{"formula": "Hg2SSe", "sg": "P-4m2", "case": "+1% biaxial strain in the (001) plane, other dimensions held", "xc": "MACE-MPA-0 (machine-learned potential)", "total energy per atom referenced to zero strain [meV/atom]": 1.611, "mean in-plane stress σ_∥ (positive = tensile) [GPa]": 0.869}
{"formula": "MgNiZn", "sg": "Imma", "xc": "DFT-PBEsol", "cell parameter a [Å]": 4.913, "unit cell dimension b [Å]": 5.067, "lattice constant c [Å]": 6.771, "density ρ [g cm⁻³]": 5.848, "mean nearest-neighbour distance [Å]": 2.558, "smallest first-neighbour distance of zinc [Å]": 2.445}
{"formula": "SnSeTe", "sg": "P3m1, trigonal", "xc": "PBE+D3(BJ)", "atomic volume [Å3/atom]": 27}
{"formula": "RbAu3Se2", "sg": "P-3m1, trigonal", "xc": "vdW-DF-cx", "remark": "doubtful: it relaxed to a cell whose proportions differ from the given one's by over 8%", "atomic volume [Å3/atom]": 27, "experiment": "volume = 28.17 Å³/atom (diffraction)"}
{"formula": "Ru3MnO8", "sg": "C2/m, monoclinic", "xc": "PET-OMat-S (machine-learned potential)", "lowest zone-center optical phonon frequency (negative if imaginary) [cm⁻¹]": 173.6}
{"formula": "HfTi2NbN4", "sg": "P2/m, monoclinic", "case": "sheared by +1.5% between the [100] and [010] axes", "xc": "DFT-PBE", "mean nearest-neighbour distance [Å]": 2.159, "smallest first-neighbour distance of hafnium [Å]": 2.209, "distance from Hf to its farthest first-shell neighbor [Å]": 2.222}
{"formula": "BaPbTi2O6", "sg": "Pm, monoclinic", "xc": "DFT-HSE06", "computed E_g [eV]": 3.1}
{"formula": "BaCaZr2O6", "sg": "Amm2, orthorhombic", "xc": "DFT-PBEsol", "atomic volume [Å3/atom]": 14}
{"formula": "B1 TiC", "xc": "DFT (LDA)", "near-Fermi-level density of states (DOS, window half-width ≈ 0.2 eV) [states/eV per atom]": 0.146}
{"formula": "Al2PAs", "sg": "R3m, rhombohedral", "case": "(0001) plane strained biaxially by +1.2%", "xc": "PET-MAD-S 1.6 (machine-learned potential)", "atomic volume [Å3/atom]": 22}
{"formula": "MnP-type CrP", "xc": "DFT-PBE", "remark": "doubtful: it includes the strain energy of another functional's geometry", "ΔH_f [eV per atom]": -0.5, "experiment": "formation enthalpy = -124 kJ/mol, or -0.643 eV per atom (give or take 0.044, at 298 K, by chemical transport)"}
{"formula": "TaSbO5", "sg": "I4mm", "xc": "PET-OMat-S (machine-learned potential)", "atomic volume [Å3/atom]": 19}
{"formula": "Ga6AsN5", "sg": "P31m", "case": "+1.6% biaxial strain in the (0001) plane", "xc": "GFN1-xTB (tight binding)", "total energy per atom referenced to zero strain [meV/atom]": 4.075, "mean in-plane stress σ_∥ (positive = tensile) [GPa]": 2.774}
{"formula": "GaAlAsSb", "sg": "P3m1, trigonal", "case": "(0001) plane strained biaxially by -0.5%", "xc": "DFT-PBE", "total energy per atom referenced to zero strain [meV/atom]": 0.556, "mean in-plane stress σ_∥ (positive = tensile) [GPa]": -0.604}
{"formula": "Si3C", "sg": "R3m", "case": "at 15 GPa", "xc": "DFT-r2SCAN", "atomic volume [Å3/atom]": 13}
{"formula": "YSc3AlInN6", "sg": "Pmm2, orthorhombic", "xc": "DFT-PBEsol", "ΔH_f [eV per atom]": -1.4}